Computed values

compound & symmetry & system & method & remark & result & measured \\
\hline
Eu2Cu2SiGe & P-6m2 & - & mBEEF & - & volume per atom 21.2 Å³ per atom & - \\
Au$_9$Ti$_2$Hf & P$\bar{3}$m1 & - & r2SCAN & - & volume per atom 17.9 Å³ per atom & - \\
SnZnMn & P4/nmm & - & HSE06 & not the ground state & magnetic moment 1.30 Bohr magnetons per atom & - \\
RhLiRbCsBr$_6$ & P3m1 & +3% biaxial strain in the (11-20) plane & B3PW91 & - & theoretical E$_g$^dir 3.381 eV & - \\
AlTlCu$_2$S$_4$ & I$\bar{4}$2m & - & HSE06 & - & theoretical band-gap energy 0.96 eV & - \\
Al$_2$Mn$_7$ & P$\bar{3}$m1 & - & PBEsol & doubtful & volume per atom 11.1 Å³ per atom & - \\
RuCoCaGe$_2$ & I$\bar{4}$m2 & - & PBEsol & - & electronic DOS in a window of about ±0.2 eV centered on the Fermi energy 0.586 states/eV per atom; G$_{VRH}$ 56.88 GPa; isotropic Young's modulus in the Voigt–Reuss–Hill (VRH) scheme 146.0 GPa; elastic stiffness constant C$_{11}$ 184.1 GPa; elastic stiffness constant C$_{12}$ 79.97 GPa; elastic stiffness constant C$_{13}$ 80.13 GPa & - \\
Al$_3$GaP$_2$As$_2$ & Amm2 & - & LDA & - & theoretical band-gap energy 1.14 eV & - \\
ordered Mg$_{0.5}$Cd$_{0.5}$O & I$\bar{4}$2d & - & DD-RSH-CAM & - & theoretical band-gap energy 4.02 eV & - \\
Ca2Ru4Ge2AsP & Amm2 & - & PBEsol & - & compression modulus 123 GPa & - \\
Ru$_3$Ir & P6$_3$/mmc & - & LDA & doubtful: it includes the strain energy of another functional's geometry & ΔE$_{mix}$ vs. P63/mmc Ru and P63/mmc Ir -68.40 meV atom⁻¹ & - \\
Sn$_2$HfSe$_6$ & R$\bar{3}$ & - & rVV10 & - & lowest zone-centre optic mode frequency (negative when imaginary) 16.76 1/cm & - \\
zinc-blende ZnS & F$\bar{4}$3m & -1% uniaxial strain along [001] & Stillinger-Weber (force field) & - & volume per atom 19.7 Å³ per atom & unstrained ZnS (F-43m): volume 19.84 Å³/atom (diffraction) \\
CuPS$_4$ & P$\bar{1}$ & - & HSE06+D3(BJ) & - & compression modulus 20 GPa & - \\
HgCd$_2$MgTe$_4$ & Amm2 & - & LDA & - & E$_{form}$ -0.42 eV atom⁻¹ & - \\
Ruddlesden-Popper SnBa$_2$O$_4$ & I4/mmm & +1.5% uniaxial strain along [100] & DD-r2SCANH & - & theoretical band-gap energy 5.25 eV & - \\
SnPb3Ge8 & Cm & - & PBEsol & - & volume per atom 27.8 Å³ per atom & - \\
InScTe$_2$ & Cm & - & PBEsol & - & electronic DOS in a window of about ±0.4 eV centered on the Fermi energy 0.246 states/eV per atom & - \\
NiAs-type SnCu & P63/mmc & +1.5% shear strain between [0001] and [11-20] & r2SCAN & - & electronic DOS in a window of about ±0.2 eV centered on the Fermi energy 0.317 states/eV per atom; mean Fermi speed 11.82 10⁵ m/s; total energy per atom referenced to zero strain 0.651 meV atom⁻¹; shear stress τ 0.789 GPa & - \\
HgTe & F-43m & +3% uniaxial strain along [111] & rSCAN & - & total energy per atom referenced to zero strain 5.086 meV atom⁻¹; uniaxial tensile stress (negative in compression) 1.577 GPa & - \\
PtSn$_3$S$_7$Te & R3m & - & HSE06 & - & theoretical E$_g$^dir 1.085 eV & - \\
SiTe$_2$ & Ibam & +1.5% biaxial strain in the (001) plane & LDA & - & volume per atom 31.9 Å³ per atom & - \\
Ca5S4Se & I4/mmm & - & PBEsol & doubtful & electron band mass 0.39 m_e & - \\
Ga$_2$Ti$_6$O & P$\bar{3}$m1 & - & r2SCAN & - & volume per atom 14.7 Å³ per atom & - \\